Crystal, Symmetry, System, experiment, Theory, Remark, Result
Zr3TiPt4Pd8, I4/mmm, -, -, r²SCAN+SOC, "doubtful: the average over energy may be far from the value at the Fermi level itself, and can even change the other way", density of states within about 0.4 eV of the Fermi level 0.476 states/eV per atom
L12 Pd3Sn, Pm-3m, "Li_Pd center, on 1 of 24 sublattice sites", -, HSE06, -, calculated gap between filled and empty levels 0.000 eV
BaYIn2, P4/mmm, -, -, r²SCAN, -, volume 32.0 Å³ per atom
PtPd3, I4/mmm, "(100) surface, film thickness 5.8 Å", -, HSE06, -, work function 5.34 eV
TiNiSi, P-62m, -, -, r²SCAN, -, energy of formation -0.83 eV per atom
K2YSbSe4, P2/m, "P_Se center (next to 1 Sb and 2 Y), on 1 of 16 sublattice sites", -, LAK, doubtful: it includes the strain energy of another functional's geometry, substitution energy 2.19 eV
V3Ru3Ga2, R3m, "(11-20) surface, film thickness 6.3 Å", -, HSE06, doubtful: it includes the strain energy of another functional's geometry, surface energy 2.56 J/m²
ZnAlPS, -, "slab model of the (11-20) surface, ca. 13 Å thick, in the ordered crystal's own setting, outermost P sites occupied by As", -, LDA, -, electron affinity 4.13 eV
ScRhAu2, I-4m2, "(100) surface, film thickness 6.1 Å", -, BLYP, -, calculated band gap 0.00 eV
CaMg4Pd2, P4_2/mnm, "Cd_Mg center, on 1 of 16 sublattice sites", -, SG4, doubtful: it includes the strain energy of another functional's geometry, substitution energy -0.09 eV
La3Ni3Ge2, Cmcm, "(110) surface, film thickness 7.8 Å", -, r²SCAN, -, mean distance to the nearest neighbour 2.584 Å; distance between the film's outermost nuclei 5.962 Å; shortest distance between two atoms 2.391 Å
CaAu5, P6/mmm, "Ni_Au center (8-fold site), on 1 of 30 sublattice sites", -, PBEsol, -, density of states within about 0.4 eV of the Fermi level 0.350 states/eV per atom
Na3LiWO5, P-1, "neutral W-on-Na antisite (site 2 of 3), 40-atom cell", -, DD-PBE0, doubtful, calculated widest gap near the Fermi level 3.180 eV
PtNi3Si2, P4mm, "neutral Ni vacancy (13-fold site), 24-atom cell, from the pure elements", -, PBEsol, -, defect formation energy 1.30 eV
copper(III) fluoride (CuF3), -, "neutral V_Cu center in a sheet, F-rich environment, 32 atoms per supercell", -, HSE06, doubtful: two programs disagree under PBEsol, defect formation energy 4.18 eV
Ba2Sr3InGa5, P-6m2, "neutral V_Ga center (3-fold site), 33-atom supercell", -, r²SCAN, -, mean outward shift of the defect site's first shell of neighbours -0.141 Å; largest shift of a host atom 0.171 Å
Tl2PdHgCl6, C2/m, "(100) surface, 10.3 Å film", -, LDA, -, electron affinity 4.67 eV
Ba6PtS5, C2/m, "neutral V_Ba center (site 2 of 2), 36-atom supercell", -, HSE06, -, calculated widest gap near the Fermi level 2.399 eV; calculated gap between filled and empty levels 0.063 eV; net spin moment of the cell 2 μB; largest spin moment on one atom 0.699 μB
paraelectric antimony sulfoiodide, -, "P_Sb center, on 1 of 8 sublattice sites", -, optB88-vdW, doubtful: it includes the strain energy of another functional's geometry, substitution energy 0.76 eV
Mg2CdHgSe4, Cm, "(010) surface, film thickness 8.6 Å", -, r²SCAN, -, electron affinity 4.07 eV
ZrTiPd, P4/mmm, -, -, LDA, doubtful: it includes the strain energy of another functional's geometry, energy of formation -0.45 eV per atom
chalcopyrite silver aluminium selenide, -, "Sb_Se center, on 1 of 16 sublattice sites", undoped AgAlSe2 (I-42d): band gap = 2.55 eV, DD-r²SCANH, -, calculated widest gap near the Fermi level 1.219 eV; calculated gap between filled and empty levels 1.219 eV; net spin moment of the cell 1 μB; largest spin moment on one atom 0.294 μB
Ba2CaRuO6, I4/m, "neutral Ca_Ba center, 30 atoms per supercell, pure elements as reference", -, MS1, not the ground state; doubtful: it includes the strain energy of another functional's geometry, defect formation energy 0.42 eV
CsKSeF6, P312, "neutral H_i center, 27 atoms per supercell, pure elements as reference", -, MS-PBEl, doubtful: it includes the strain energy of another functional's geometry, defect formation energy 2.41 eV
niobium (Nb), -, "slab model of the (001) surface, approximately 14 Å thick, with Ta on the outermost Nb sites", -, r²SCAN, -, density of states within about 0.2 eV of the Fermi level 1.085 states/eV per atom
La2Ir3CuP4, P-4m2, "neutral La vacancy, 30-atom cell", -, HSE06, -, density of states within about 0.4 eV of the Fermi level 0.357 states/eV per atom
face-centered cubic iridium, -, "Ag_Ir center, Ag doping level: 3.7%", -, HSE06, -, density of states within about 0.4 eV of the Fermi level 0.750 states/eV per atom
Y4GaN3, P63/mmc, "neutral Ga-on-Y antisite (6-fold site), 48-atom cell", -, r²SCAN, -, mean outward shift of the defect site's first shell of neighbours -0.001 Å; largest shift of a host atom 0.137 Å
In2PAs, P4/mmm, "(110) surface, 11.1 Å film", -, r²SCAN, -, work function 4.77 eV
CdHg2Se2Te, Cmc2_1, "(100) surface, film thickness 19.8 Å", -, HISS, -, ionization potential 5.96 eV
Sc4Ni4Ga3Si, P2/m, -, -, HSE06, -, calculated band gap 0.00 eV
Ba2Cu4GeSb3, C222, "Pb substituting for Sb (4-fold site), 1 in 9", -, r²SCAN, -, density of states within about 0.4 eV of the Fermi level 0.352 states/eV per atom